At the PBE level, Ga substituting for Si in β-Si3N4 in P63/m (1 in 12) shows a substitution energy of 3.49 eV. At the MACE-MPA-0 (machine-learned potential) level, orthorhombic H1 In1 O2 in Pmn2_1 shows a volume of 10.4 Å³/atom. When it is measured, the volume is 9.80 Å³/atom (diffraction). According to PBEsol, hexagonal Cr1 Ge3 La1 in P6_3/mmc has a net magnetic moment of 0.25 μB/atom. Experimentally, it has a saturation moment per atom of 0.25 μB (hexagonal). According to PBE, a molybdenum-for-tungsten substitution in orthorhombic C1 N1 Ti3 W1 in Imm2 (12.5% Mo) has a lattice constant a of 4.144 Å, a lattice constant b of 4.283 Å, a lattice constant c of 8.712 Å, a mean distance from the doped site to its 3 nearest neighbours of 2.071 Å and a change in volume per atom of 0.015 %.